First-principles data

4H-Ge [P63/mmc], started as P63/mmc; Tersoff (force field); volume 22.6 Å³/atom; vs expt.: Ge (Fd-3m): volume = 22.63 Å³/atom (298 K, diffraction)
orthorhombic Sn3SSe2 [Immm, No. 71]; PBEsol; bulk modulus 57 GPa